Relaxed structures from a DFT study of interstitial Mn in Bi2Se3 (R-3m)

They can include metastable forms and reference structures, such as a clean host or a free molecule. Learned potentials proposed many of the starting structures, and made any amorphous part.

A periodic cell (Bi20MnSe30, charge +2, atomic moments summing to 4.5 μB), relaxed in r2SCAN+rVV10 with forces of up to 0.11 eV/Å left:
51
Lattice="-10.3616 3.5894 0 -4.1447 -4.7858 -9.76 -6.217 -5.9823 9.76" pbc="T T T"
Bi -8.278 -2.432 -7.759
Bi -12.398 -2.404 -7.73
Se -14.492 -3.619 -6.223
Se -10.37 -3.601 -6.185
Se -6.209 -3.618 -6.197
Se -12.42 -0.006 -6.194
Se -8.305 -4.806 -3.467
Se -14.553 -1.231 -3.454
Se -10.423 -1.219 -3.485
Se -6.242 -1.202 -3.466
Se -16.587 -4.834 -3.396
Se -12.463 -4.839 -3.443
Bi -8.361 -2.394 -1.964
Bi -10.359 -5.995 -1.91
Bi -12.474 -2.433 -1.918
Bi -4.176 -2.401 -1.947
Bi -18.692 -5.965 -1.754
Bi -14.45 -5.976 -1.771
Bi -6.245 -5.879 -1.817
Bi -10.489 1.091 -1.825
Se -12.43 -7.256 0.036
Se -14.53 -3.596 0.03
Se -10.371 -3.608 0.014
Se -6.276 -3.592 -0.015
Se -12.418 0.001 -0.012
Se -8.286 0.001 0.03
Se -0.047 -0.03 0.028
Se -16.575 -7.208 0.081
Se -8.301 -7.186 0.06
Se -4.138 -0.049 0.053
Bi -12.436 -4.954 1.858
Bi -10.24 -1.161 1.867
Bi -14.682 -1.148 1.881
Bi -10.344 -8.416 2.038
Bi -16.572 -4.813 1.983
Bi -8.352 -4.797 1.982
Bi -6.212 -1.182 2.022
Bi -2.075 -1.24 2.035
Se -12.462 -2.4 3.147
Se -14.488 -6.002 3.521
Se -10.387 -5.997 3.541
Se -6.224 -5.962 3.516
Se -8.298 -2.393 3.528
Se -4.174 -2.422 3.546
Mn -12.449 -2.417 5.56
Se -8.285 -7.215 6.305
Se -6.207 -3.652 6.349
Se -10.391 -3.609 6.341
Se -14.477 -3.605 6.364
Bi -8.189 -4.896 7.943
Bi -12.41 -4.876 7.973

A periodic cell (Bi20MnSe30, charge +3, net moment 4 μB), relaxed in HSE06:
51
Lattice="-10.3616 3.5894 0 -4.1447 -4.7858 -9.76 -6.217 -5.9823 9.76" pbc="T T T"
Bi -12.467 -2.44 -7.868
Bi -8.369 -2.312 -7.85
Se -6.036 -3.475 -6.391
Se -12.51 0.054 -6.427
Se -14.468 -3.639 -6.286
Se -10.37 -3.548 -6.313
Mn -4.14 -2.395 -4.885
Se -16.626 -4.765 -3.514
Se -8.324 -4.787 -3.516
Se -12.446 -4.747 -3.483
Se -10.309 -1.266 -3.441
Se -14.489 -0.976 -3.44
Se -6.132 -1.25 -3.341
Bi -18.692 -5.986 -1.994
Bi -10.41 -5.985 -1.985
Bi -14.546 -5.917 -1.987
Bi -6.323 -5.945 -2.039
Bi -8.289 -2.458 -1.882
Bi -12.331 -2.409 -1.905
Bi -10.275 1.115 -1.917
Bi -4.16 -2.365 -1.568
Se -12.475 -7.179 -0.098
Se -8.208 -7.109 -0.117
Se -10.408 -3.58 -0.083
Se -10.371 3.526 -0.077
Se -16.551 -7.189 0.022
Se -8.309 0.008 -0.029
Se -6.291 -3.66 0.11
Se -14.452 -3.599 0.076
Se -12.385 -0.001 0.091
Se -4.128 0.063 0.07
Bi -10.341 -8.404 1.561
Bi -12.53 -4.772 1.897
Bi -16.568 -4.723 1.874
Bi -1.98 -1.26 1.948
Bi -8.175 -4.824 2.032
Bi -10.314 -1.262 1.98
Bi -14.451 -1.193 1.977
Bi -6.168 -1.195 1.986
Se -10.369 -6.204 3.432
Se -14.551 -5.915 3.435
Se -6.175 -5.982 3.509
Se -12.415 -2.432 3.474
Se -8.233 -2.414 3.506
Se -4.099 -2.355 3.481
Se -14.491 -3.632 6.305
Se -6.256 -3.628 6.273
Se -10.393 -3.541 6.279
Se -8.463 -7.295 6.384
Bi -8.376 -4.724 7.805
Bi -12.394 -4.742 7.86

A periodic cell (Bi20MnSe30, charge +2, net moment 5 μB), relaxed in HSE06:
51
Lattice="-10.3616 3.5894 0 -4.1447 -4.7858 -9.76 -6.217 -5.9823 9.76" pbc="T T T"
Bi -12.465 -2.439 -7.872
Bi -8.343 -2.325 -7.843
Se -6.106 -3.51 -6.394
Se -12.539 0.068 -6.41
Se -14.474 -3.622 -6.293
Se -10.37 -3.552 -6.317
Mn -4.141 -2.395 -4.884
Se -16.617 -4.765 -3.497
Se -12.444 -4.76 -3.476
Se -8.302 -4.791 -3.485
Se -10.331 -1.257 -3.446
Se -6.105 -1.265 -3.358
Se -14.478 -1.086 -3.385
Bi -18.679 -5.987 -1.98
Bi -10.395 -5.976 -1.974
Bi -6.265 -5.958 -1.973
Bi -14.546 -5.928 -1.979
Bi -8.292 -2.462 -1.89
Bi -12.365 -2.402 -1.909
Bi -10.3 1.128 -1.925
Bi -4.13 -2.385 -1.58
Se -12.483 -7.162 -0.085
Se -8.242 -7.141 -0.077
Se -10.373 3.538 -0.066
Se -16.565 -7.189 -0.001
Se -14.512 -3.586 0.037
Se -10.348 -3.594 -0.045
Se -8.295 0.008 -0.006
Se -6.257 -3.628 0.069
Se -12.377 -0.018 0.077
Se -4.126 0.051 0.059
Bi -10.37 -8.385 1.574
Bi -12.494 -4.778 1.902
Bi -16.567 -4.72 1.883
Bi -2.009 -1.241 1.946
Bi -8.233 -4.81 1.965
Bi -10.316 -1.252 1.971
Bi -14.465 -1.201 1.966
Bi -6.181 -1.193 1.972
Se -10.38 -6.094 3.378
Se -14.529 -5.922 3.44
Se -6.195 -5.979 3.476
Se -12.418 -2.419 3.469
Se -8.242 -2.413 3.489
Se -4.109 -2.368 3.474
Se -14.49 -3.629 6.309
Se -10.386 -3.558 6.285
Se -6.246 -3.615 6.281
Se -8.395 -7.261 6.387
Bi -8.347 -4.744 7.806
Bi -12.395 -4.741 7.863

A periodic cell (Bi20MnSe30, charge +1), relaxed in HSE06:
51
Lattice="-10.3616 3.5894 0 -4.1447 -4.7858 -9.76 -6.217 -5.9823 9.76" pbc="T T T"
Bi -8.318 -2.363 -7.853
Bi -12.477 -2.394 -7.826
Se -14.479 -3.615 -6.296
Se -10.365 -3.565 -6.322
Se -6.117 -3.519 -6.253
Se -12.521 0.085 -6.235
Mn -4.137 -2.394 -4.899
Se -16.613 -4.773 -3.461
Se -12.447 -4.763 -3.452
Se -8.32 -4.792 -3.46
Se -10.323 -1.252 -3.455
Se -6.111 -1.288 -3.53
Se -14.479 -1.071 -3.539
Bi -6.275 -5.959 -1.963
Bi -12.388 -2.349 -1.974
Bi -18.676 -5.981 -1.943
Bi -14.53 -5.951 -1.912
Bi -10.409 -5.987 -1.917
Bi -8.272 -2.449 -1.901
Bi -4.133 -2.396 -1.872
Bi -10.325 1.167 -1.912
Se -12.467 -7.195 -0.066
Se -8.234 -7.132 -0.075
Se -10.354 -3.566 -0.075
Se -16.542 -7.226 0
Se -8.318 0.046 -0.01
Se -4.127 0.041 0.037
Se -10.373 3.547 -0.043
Se -14.507 -3.613 0.066
Se -6.263 -3.637 0.067
Se -12.393 0.013 0.06
Bi -10.365 -8.376 1.882
Bi -16.587 -4.73 1.891
Bi -14.453 -1.193 1.911
Bi -10.329 -1.229 1.905
Bi -6.185 -1.198 1.936
Bi -2.011 -1.207 1.944
Bi -12.475 -4.828 1.959
Bi -8.226 -4.812 1.956
Se -14.536 -5.928 3.447
Se -12.412 -2.417 3.443
Se -10.38 -6.096 3.532
Se -6.181 -5.978 3.454
Se -8.249 -2.409 3.454
Se -4.125 -2.362 3.451
Se -8.39 -7.257 6.25
Se -14.497 -3.614 6.313
Se -10.38 -3.565 6.291
Se -6.23 -3.622 6.302
Bi -12.385 -4.787 7.817
Bi -8.341 -4.778 7.809

A periodic cell (Bi20MnSe30, charge +1, net moment 4 μB), relaxed in HSE06:
51
Lattice="-10.3616 3.5894 0 -4.1447 -4.7858 -9.76 -6.217 -5.9823 9.76" pbc="T T T"
Bi -12.458 -2.437 -7.882
Bi -8.344 -2.317 -7.861
Se -6.102 -3.506 -6.413
Se -12.543 0.069 -6.418
Se -14.465 -3.612 -6.307
Se -10.364 -3.541 -6.332
Mn -4.139 -2.394 -4.885
Se -16.609 -4.754 -3.479
Se -12.445 -4.759 -3.465
Se -8.287 -4.78 -3.472
Se -10.329 -1.259 -3.444
Se -6.1 -1.266 -3.351
Se -14.472 -1.077 -3.375
Bi -18.682 -5.981 -1.979
Bi -10.396 -5.981 -1.975
Bi -6.259 -5.952 -1.958
Bi -14.55 -5.928 -1.969
Bi -8.29 -2.463 -1.876
Bi -12.362 -2.396 -1.911
Bi -10.298 1.12 -1.906
Bi -4.128 -2.386 -1.571
Se -12.481 -7.15 -0.088
Se -8.239 -7.143 -0.086
Se -10.379 3.529 -0.071
Se -16.564 -7.182 -0.007
Se -14.512 -3.58 0.036
Se -10.348 -3.6 -0.044
Se -8.296 0.001 0
Se -6.259 -3.626 0.078
Se -12.38 -0.029 0.081
Se -4.12 0.059 0.064
Bi -10.372 -8.384 1.562
Bi -12.499 -4.784 1.904
Bi -16.569 -4.717 1.868
Bi -2.009 -1.239 1.937
Bi -8.239 -4.817 1.951
Bi -10.31 -1.252 1.962
Bi -14.465 -1.199 1.967
Bi -6.178 -1.2 1.972
Se -10.388 -6.103 3.366
Se -14.532 -5.921 3.437
Se -6.212 -5.99 3.465
Se -12.416 -2.421 3.458
Se -8.252 -2.427 3.472
Se -4.113 -2.365 3.465
Se -14.496 -3.638 6.324
Se -10.396 -3.569 6.3
Se -6.241 -3.619 6.287
Se -8.396 -7.263 6.406
Bi -8.344 -4.744 7.816
Bi -12.403 -4.744 7.875

A periodic cell (Bi20MnSe30, charge +4, net moment 3 μB), relaxed in HSE06:
51
Lattice="-10.3616 3.5894 0 -4.1447 -4.7858 -9.76 -6.217 -5.9823 9.76" pbc="T T T"
Bi -12.476 -2.45 -7.864
Bi -8.374 -2.316 -7.856
Se -6.126 -3.49 -6.414
Se -12.575 0.107 -6.388
Se -14.474 -3.611 -6.274
Se -10.387 -3.541 -6.296
Mn -4.141 -2.393 -4.883
Se -12.443 -4.757 -3.503
Se -8.309 -4.758 -3.494
Se -16.612 -4.746 -3.536
Se -10.313 -1.27 -3.464
Se -6.068 -1.305 -3.378
Se -14.458 -1.054 -3.405
Bi -18.684 -5.968 -2.024
Bi -10.41 -5.985 -1.986
Bi -14.55 -5.936 -2.006
Bi -6.291 -5.948 -1.996
Bi -8.294 -2.469 -1.874
Bi -12.337 -2.411 -1.937
Bi -10.27 1.118 -1.911
Bi -4.097 -2.394 -1.583
Se -12.509 -7.16 -0.108
Se -8.227 -7.145 -0.105
Se -10.345 -3.59 -0.072
Se -10.369 3.531 -0.084
Se -16.58 -7.208 -0.046
Se -8.28 0.028 0.038
Se -14.516 -3.59 0.065
Se -6.271 -3.625 0.097
Se -12.352 -0.02 0.101
Se -4.13 0.058 0.076
Bi -10.401 -8.376 1.576
Bi -12.522 -4.769 1.93
Bi -16.567 -4.711 1.867
Bi -2.014 -1.243 1.931
Bi -8.208 -4.823 1.987
Bi -14.45 -1.195 1.98
Bi -10.311 -1.244 1.998
Bi -6.176 -1.211 2.016
Se -10.403 -6.126 3.398
Se -6.19 -6.011 3.486
Se -14.547 -5.909 3.455
Se -12.417 -2.424 3.496
Se -8.248 -2.435 3.527
Se -4.093 -2.363 3.509
Se -6.262 -3.621 6.244
Se -14.474 -3.639 6.29
Se -10.386 -3.568 6.265
Se -8.372 -7.28 6.406
Bi -8.341 -4.742 7.821
Bi -12.383 -4.729 7.856

A periodic cell (Bi20MnSe30, charge +3, net moment 4 μB), relaxed in DD-RSH-CAM:
51
Lattice="-10.3616 3.5894 0 -4.1447 -4.7858 -9.76 -6.217 -5.9823 9.76" pbc="T T T"
Bi -12.472 -2.438 -7.878
Bi -8.364 -2.312 -7.848
Se -6.153 -3.507 -6.398
Se -12.527 0.05 -6.422
Se -14.485 -3.615 -6.263
Se -10.394 -3.543 -6.29
Mn -4.14 -2.394 -4.884
Se -12.463 -4.757 -3.519
Se -8.311 -4.782 -3.521
Se -16.622 -4.748 -3.547
Se -10.317 -1.267 -3.464
Se -14.488 -1.103 -3.384
Se -6.115 -1.247 -3.346
Bi -18.682 -5.971 -2.019
Bi -10.396 -5.971 -1.997
Bi -14.545 -5.919 -2.012
Bi -6.281 -5.94 -1.995
Bi -8.294 -2.458 -1.881
Bi -12.352 -2.416 -1.909
Bi -10.28 1.116 -1.92
Bi -4.114 -2.396 -1.576
Se -12.512 -7.158 -0.096
Se -8.276 -7.152 -0.098
Se -10.373 3.534 -0.082
Se -16.597 -7.171 -0.005
Se -14.508 -3.575 0.032
Se -10.353 -3.605 -0.04
Se -8.264 -0.009 -0.002
Se -6.223 -3.617 0.091
Se -12.348 -0.022 0.089
Se -4.125 0.055 0.074
Bi -10.386 -8.373 1.568
Bi -12.509 -4.765 1.901
Bi -16.564 -4.722 1.873
Bi -2.014 -1.237 1.948
Bi -8.217 -4.829 1.988
Bi -10.315 -1.261 2.005
Bi -14.465 -1.209 1.989
Bi -6.179 -1.21 2.011
Se -10.372 -6.077 3.377
Se -6.188 -5.988 3.514
Se -14.543 -5.913 3.458
Se -12.398 -2.423 3.511
Se -8.238 -2.432 3.54
Se -4.099 -2.366 3.519
Se -6.255 -3.617 6.233
Se -14.466 -3.637 6.282
Se -10.375 -3.565 6.256
Se -8.346 -7.262 6.391
Bi -8.34 -4.746 7.805
Bi -12.389 -4.742 7.87

A periodic cell (Bi20MnSe30, charge +2, net moment 5 μB), relaxed in DD-RSH-CAM:
51
Lattice="-10.3616 3.5894 0 -4.1447 -4.7858 -9.76 -6.217 -5.9823 9.76" pbc="T T T"
Bi -12.464 -2.446 -7.874
Bi -8.349 -2.322 -7.844
Se -6.119 -3.518 -6.403
Se -12.526 0.06 -6.419
Se -14.474 -3.621 -6.28
Se -10.37 -3.551 -6.3
Mn -4.141 -2.395 -4.884
Se -16.617 -4.768 -3.513
Se -12.443 -4.763 -3.492
Se -8.304 -4.792 -3.499
Se -10.331 -1.257 -3.459
Se -14.479 -1.102 -3.378
Se -6.117 -1.258 -3.349
Bi -18.679 -5.987 -1.985
Bi -10.394 -5.977 -1.979
Bi -6.27 -5.962 -1.973
Bi -14.546 -5.927 -1.984
Bi -8.298 -2.466 -1.889
Bi -12.361 -2.407 -1.909
Bi -10.295 1.125 -1.924
Bi -4.128 -2.385 -1.573
Se -12.486 -7.155 -0.084
Se -8.243 -7.142 -0.076
Se -10.373 3.535 -0.067
Se -16.57 -7.181 -0.002
Se -14.511 -3.581 0.033
Se -10.349 -3.598 -0.04
Se -8.29 0.001 -0.006
Se -6.256 -3.628 0.068
Se -12.374 -0.025 0.076
Se -4.126 0.054 0.059
Bi -10.372 -8.385 1.567
Bi -12.498 -4.773 1.902
Bi -16.56 -4.716 1.882
Bi -2.011 -1.249 1.945
Bi -8.228 -4.806 1.966
Bi -10.316 -1.253 1.976
Bi -14.465 -1.2 1.971
Bi -6.18 -1.194 1.977
Se -10.38 -6.078 3.37
Se -6.194 -5.977 3.49
Se -14.529 -5.923 3.452
Se -12.418 -2.417 3.485
Se -8.242 -2.411 3.505
Se -4.109 -2.367 3.492
Se -14.491 -3.63 6.293
Se -10.386 -3.559 6.271
Se -6.246 -3.616 6.263
Se -8.381 -7.253 6.395
Bi -8.344 -4.737 7.807
Bi -12.396 -4.734 7.865

A periodic cell (Bi20MnSe30, charge +1), relaxed in DD-RSH-CAM:
51
Lattice="-10.3616 3.5894 0 -4.1447 -4.7858 -9.76 -6.217 -5.9823 9.76" pbc="T T T"
Bi -8.329 -2.372 -7.858
Bi -12.465 -2.419 -7.842
Se -14.491 -3.612 -6.287
Se -10.367 -3.573 -6.305
Se -6.184 -3.559 -6.269
Se -12.444 0.03 -6.254
Mn -4.114 -2.416 -4.918
Se -16.616 -4.782 -3.477
Se -12.44 -4.78 -3.479
Se -8.309 -4.796 -3.477
Se -14.503 -1.151 -3.511
Se -10.334 -1.233 -3.479
Se -6.176 -1.233 -3.501
Bi -12.383 -2.377 -1.964
Bi -18.679 -5.979 -1.949
Bi -14.527 -5.953 -1.932
Bi -10.398 -5.98 -1.93
Bi -6.276 -5.982 -1.941
Bi -8.296 -2.444 -1.908
Bi -4.136 -2.384 -1.893
Bi -10.313 1.173 -1.908
Se -10.358 -3.574 -0.051
Se -16.552 -7.198 0.003
Se -12.458 -7.185 -0.046
Se -8.257 -7.153 -0.048
Se -14.511 -3.596 0.038
Se -6.246 -3.621 0.047
Se -12.402 0.002 0.042
Se -8.302 0.026 -0.006
Se -4.134 0.029 0.025
Se -10.37 3.56 -0.033
Bi -10.361 -8.388 1.9
Bi -12.476 -4.796 1.937
Bi -8.232 -4.795 1.948
Bi -16.565 -4.733 1.896
Bi -14.464 -1.194 1.927
Bi -10.336 -1.229 1.926
Bi -6.181 -1.201 1.939
Bi -2.026 -1.217 1.926
Se -10.383 -6.017 3.508
Se -6.193 -5.968 3.474
Se -14.519 -5.944 3.46
Se -12.418 -2.4 3.47
Se -8.248 -2.401 3.471
Se -4.121 -2.373 3.468
Se -8.323 -7.218 6.275
Se -14.497 -3.609 6.297
Se -10.368 -3.563 6.278
Se -6.233 -3.607 6.288
Bi -12.391 -4.767 7.827
Bi -8.327 -4.765 7.827

A periodic cell (Bi20MnSe30, charge +1, net moment 4 μB), relaxed in DD-RSH-CAM:
51
Lattice="-10.3616 3.5894 0 -4.1447 -4.7858 -9.76 -6.217 -5.9823 9.76" pbc="T T T"
Bi -12.457 -2.45 -7.875
Bi -8.347 -2.31 -7.845
Se -6.111 -3.515 -6.414
Se -12.537 0.06 -6.424
Se -14.467 -3.615 -6.285
Se -10.366 -3.549 -6.306
Mn -4.129 -2.404 -4.889
Se -16.61 -4.757 -3.498
Se -12.449 -4.76 -3.486
Se -8.295 -4.786 -3.491
Se -10.326 -1.266 -3.473
Se -14.474 -1.092 -3.381
Se -6.105 -1.257 -3.35
Bi -18.675 -5.987 -1.988
Bi -10.399 -5.984 -1.985
Bi -6.264 -5.957 -1.964
Bi -14.548 -5.934 -1.978
Bi -8.294 -2.459 -1.889
Bi -12.362 -2.393 -1.924
Bi -10.296 1.115 -1.922
Bi -4.13 -2.391 -1.564
Se -12.486 -7.152 -0.08
Se -8.238 -7.141 -0.086
Se -10.38 3.524 -0.073
Se -16.568 -7.182 -0.005
Se -14.508 -3.582 0.037
Se -10.349 -3.597 -0.044
Se -8.293 0 -0.001
Se -6.26 -3.627 0.077
Se -12.376 -0.026 0.076
Se -4.123 0.066 0.067
Bi -10.375 -8.379 1.553
Bi -12.495 -4.786 1.917
Bi -16.561 -4.72 1.877
Bi -2.011 -1.247 1.94
Bi -8.233 -4.809 1.96
Bi -14.466 -1.193 1.977
Bi -10.314 -1.248 1.972
Bi -6.188 -1.198 1.982
Se -10.382 -6.091 3.375
Se -6.204 -5.986 3.484
Se -14.532 -5.911 3.466
Se -12.414 -2.418 3.477
Se -8.253 -2.423 3.496
Se -4.116 -2.362 3.486
Se -14.497 -3.632 6.296
Se -10.395 -3.567 6.277
Se -6.239 -3.619 6.269
Se -8.387 -7.252 6.411
Bi -8.343 -4.733 7.815
Bi -12.406 -4.734 7.864

A periodic cell (Bi20MnSe30, charge +4, net moment 5 μB), relaxed in DD-RSH-CAM:
51
Lattice="-10.3616 3.5894 0 -4.1447 -4.7858 -9.76 -6.217 -5.9823 9.76" pbc="T T T"
Bi -12.47 -2.458 -7.869
Bi -8.362 -2.315 -7.839
Se -6.143 -3.51 -6.402
Se -12.536 0.057 -6.418
Se -14.48 -3.625 -6.262
Se -10.374 -3.544 -6.283
Mn -4.141 -2.394 -4.884
Se -16.608 -4.757 -3.538
Se -12.445 -4.759 -3.52
Se -8.28 -4.776 -3.518
Se -10.324 -1.251 -3.487
Se -6.106 -1.254 -3.351
Se -14.478 -1.109 -3.392
Bi -18.678 -5.975 -2.011
Bi -10.39 -5.966 -1.997
Bi -6.256 -5.952 -1.985
Bi -14.544 -5.922 -2
Bi -8.3 -2.46 -1.889
Bi -12.345 -2.41 -1.927
Bi -10.28 1.12 -1.928
Bi -4.12 -2.384 -1.581
Se -12.486 -7.142 -0.098
Se -8.257 -7.149 -0.087
Se -16.572 -7.172 -0.011
Se -14.512 -3.572 0.037
Se -10.348 -3.607 -0.046
Se -8.289 -0.008 0.004
Se -6.242 -3.62 0.079
Se -12.375 -0.038 0.092
Se -4.132 0.045 0.072
Bi -10.382 -8.387 1.573
Bi -12.518 -4.772 1.919
Bi -16.557 -4.719 1.882
Bi -2.018 -1.252 1.948
Bi -8.24 -4.815 1.978
Bi -10.314 -1.257 1.993
Bi -14.474 -1.215 1.989
Bi -6.185 -1.208 2.003
Se -10.381 -6.071 3.383
Se -6.219 -5.994 3.513
Se -14.536 -5.929 3.483
Se -12.415 -2.421 3.51
Se -8.253 -2.423 3.532
Se -4.111 -2.362 3.512
Se -6.241 -3.621 6.239
Se -14.486 -3.636 6.272
Se -10.381 -3.556 6.257
Se -8.357 -7.259 6.396
Bi -8.333 -4.73 7.806
Bi -12.393 -4.723 7.861
Se -16.584 -2.439 9.68
